Computed values

| formula | space group | case | theory | remark | result | lab value |
|---|---|---|---|---|---|---|
| NiRh2Fe | P-6m2, #187 | fixed FeCo2Ni cell | PBE | - | density of states within about 0.2 eV of the Fermi level 1.471 states/eV per atom; mean Fermi velocity 2.814 10⁵ m/s; spin polarisation near the Fermi level 48.04 %; largest spin moment on one atom 1.797 μB | - |
| SnSi5Ge6 | Pm | -1.6% uniaxial strain along [100] | PBE | - | volume 22.9 Å³/atom | - |
| AlYO3 | R32, #155 | under uniaxial strain of +2.4% in the [1-100] direction, other dimensions fixed | PBEsol | - | lowest optical phonon at the zone centre (negative if imaginary) 121.2 cm⁻¹ | - |
| Ti2Nb3CrN6 | P3m1 | -1% uniaxial strain along [11-20] | WC | - | density of states within about 0.4 eV of the Fermi level 0.413 states/eV per atom; spin polarisation near the Fermi level -1.56 %; largest spin moment on one atom 2.176 μB | - |
| K2Te | Fm-3m, #225 | - | PBE | - | calculated smallest direct gap 2.212 eV | - |
| ordered CdS0.5Te0.5 | P3m1, #156 | - | Stillinger-Weber (force field) | - | volume 29.1 Å³/atom | - |
| quartz-type BeF2 | P3121, #152 | under +2.25% shear between [11-20] and [0001] | PBE | - | static permittivity 3.4 | - |
| H2S | P42nm, #102 | - | r2SCAN+D3(BJ) | - | density 1.324 g/cm³; mean distance to the nearest neighbour 1.351 Å; lattice constant a 4.601 Å; lattice constant c 4.038 Å; mean distance from the S site to its 2 nearest neighbours 1.351 Å | H2S (phase not stated): density 1.217 g/cm³ (78 K) |
| MoS2 | - | sheet, +2% biaxial strain in its plane | GFN1-xTB (tight binding) | - | energy relative to the unstrained cell 8.530 meV/atom; mean in-plane stress, positive in tension 1.897 N/m | - |
| CdHg2Te3 | Cm | - | Stillinger-Weber (force field) | - | bulk modulus 42 GPa | - |
| ordered LiTa0.5Nb0.5O3 | P4/m, #83 | - | GW (G₀W₀@PBEsol) | - | calculated band gap 3.18 eV | - |
| GaIn2Se3 | - | 2D sheet | PBEsol | - | electron affinity 4.22 eV | - |
| Nb2Ti2CN3 | Pmmm, #47 | biaxially strained by +1% in the (100) plane | LDA | doubtful: the k-mesh, or the interpolation on it, may be too coarse | density of states within about 0.2 eV of the Fermi level 0.400 states/eV per atom | - |
| AlSc3B | Pm-3m, #221 | under 6 GPa pressure | PBEsol | - | density of states within about 0.2 eV of the Fermi level 1.238 states/eV per atom | - |
| CoPtAl2 | P4/mmm | at 6 GPa | PBE | - | volume 12.8 Å³/atom | - |
| Pt2PdNiSi4 | Pm | -1% biaxial strain in the (010) plane | LDA | - | volume 13.8 Å³/atom | - |
| GaTe | - | 2D sheet, fixed GaSe cell | PBE+D4 | - | electron affinity 3.60 eV | - |
| Bi2Sb4Se2Te7 | Cm, #8 | biaxially strained by +1.5% in the (100) plane | PBE+D3(BJ) | - | lattice constant a 21.92 Å; lattice constant b 4.319 Å; lattice constant c 10.35 Å; density 6.814 g/cm³; mean distance to the nearest neighbour 2.973 Å; shortest distance from Sb to its first shell of neighbours 2.790 Å | - |
| Hf3CN2 | P6322, #182 | - | r²SCAN | - | volume 11.8 Å³/atom | - |
| Mo3NbS4Se4 | P3m1, #156 | - | GFN1-xTB (tight binding) | doubtful: it relaxed to a cell whose proportions differ from the given one's by over 8% | volume 18.2 Å³/atom | - |
| MgSiO3 | Ibam, #72 | - | MACE-MPA-0+D3(BJ) (machine-learned potential) | - | volume 14.2 Å³/atom | MgSiO3 (Pbca): volume 10.41 Å³/atom (diffraction) |
| LiGaO2 | Pna21 | +0.5% biaxial strain in the (010) plane | mBJ | - | hole mass (harmonic mean over directions) 1.614 m_e | - |
| cubic LaAlO3 | Pm-3m | - | BLYP+D4 | - | volume 11.0 Å³/atom | volume 11.11 Å³/atom (diffraction) |
| Ru | - | - | PBE | - | volume 13.7 Å³/atom | volume 13.57 Å³/atom (diffraction) |